{"compound": "CdZn3O4", "space_group": "P-4m2", "system": "-1% uniaxial strain along [001]", "method": "HLE17", "theoretical min. direct gap [eV]": 1.738, "experimental value": "CdZn3O4 (alloy, P63mc): band gap 2.46 eV (film, near-band-edge luminescence)"}
{"compound": "Ca2Pd4SiGeSb2", "space_group": "Amm2", "method": "PBEsol", "DOS near E_F (about ±0.2 eV) [states/eV per atom]": 0.449, "G_VRH [GPa]": 23.54, "Young's modulus E in the Hill approximation [GPa]": 65.14, "Poisson's ratio (Voigt–Reuss–Hill average)": 0.384, "polycrystalline longitudinal elastic wave velocity v_l [km s⁻¹]": 4.195, "speed of sound (shear waves, polycrystal) [km s⁻¹]": 1.822}
{"compound": "L21 SnFeCo2", "method": "SevenNet-0 (machine-learned potential)", "G_VRH [GPa]": 22.72, "Young's modulus E in the Hill approximation [GPa]": 65.58, "elastic modulus C11 [GPa]": 200.8, "elastic modulus C12 [GPa]": 187.7, "elastic modulus C44 [GPa]": 48.71, "Poisson's ratio (Voigt–Reuss–Hill average)": 0.443}
{"compound": "MgSiN2", "space_group": "No. 160", "method": "r2SCAN", "crystal density [g/cm³]": 3.091, "nearest-neighbor distance averaged over all atoms [Å]": 1.779, "length of lattice vector a [Å]": 3.072, "unit-cell edge length c [Å]": 15.86, "average distance from the Si site to its first coordination shell [Å]": 1.632, "experimental value": "MgSiN2 (Pna21): density 3140 kg/m³, or 3.14 g/cm³ (ceramic, 300 K)"}
{"compound": "YNaSeTe", "space_group": "No. 24", "system": "biaxial ε_∥ = -1.6%, (001) plane", "method": "HSE06", "theoretical min. direct gap [eV]": 3.351}
{"compound": "Al5InAs3Sb3", "space_group": "No. 156", "method": "LDA", "remark": "doubtful: it includes the strain energy of another functional's geometry", "ΔH_f [eV per atom]": -0.23}
{"compound": "rhombohedral Se", "space_group": "No. 148", "system": "pressure: 2 GPa", "method": "HSE06+D3", "length of lattice vector a [Å]": 11.02, "unit-cell edge length c [Å]": 4.313, "crystal density [g/cm³]": 5.204, "nearest-neighbor distance averaged over all atoms [Å]": 2.347, "distance from selenium to the closest atom in its first coordination shell [Å]": 2.347, "distance from Se to its farthest first-shell neighbor [Å]": 2.347, "experimental value": "Se (rhombohedral Se6, R-3) at ambient pressure: density 4.71 g/cm³; Se (rhombohedral, R-3) at ambient pressure: a = 11.36, c = 4.43 Å"}
{"compound": "SnTiTe2Se2", "space_group": "No. 5", "method": "TASK", "theoretical bandgap energy [eV]": 0.58}
{"compound": "InSrK2", "space_group": "No. 123", "method": "PET-OMat-S (machine-learned potential)", "remark": "without LO-TO splitting", "highest optical phonon frequency at Γ [cm-1]": 99}
{"compound": "IrKS2", "space_group": "No. 160", "method": "HISS", "theoretical min. direct gap [eV]": 3.066}
{"compound": "ZnZrCd", "space_group": "No. 129", "method": "HSEsol", "DOS near E_F (about ±0.4 eV) [states/eV per atom]": 0.405}
{"compound": "Nb2MoPt", "space_group": "Fm-3m", "method": "PBEsol", "bulk modulus K [GPa]": 237}
{"compound": "B3PAsSb", "space_group": "No. 8", "system": "-1.6% uniaxial deformation along [100]", "method": "r2SCAN", "length of lattice vector a [Å]": 11.20, "cell length b [Å]": 3.429, "unit-cell edge length c [Å]": 4.865, "crystal density [g/cm³]": 5.099, "nearest-neighbor distance averaged over all atoms [Å]": 2.018, "distance from antimony to the closest atom in its first coordination shell [Å]": 2.210}
{"compound": "RuAl2", "space_group": "No. 47", "method": "HSE12s", "DOS near E_F (about ±0.2 eV) [states/eV per atom]": 0.120}
{"compound": "Hf4ZnInN2", "space_group": "P-6m2", "method": "SevenNet-0 (machine-learned potential)", "bulk modulus K [GPa]": 141}
{"compound": "Ti4Zn", "space_group": "I4/mmm", "system": "+1.2% biaxial strain in the (100) plane", "method": "HSE06", "theoretical bandgap energy [eV]": 0.00}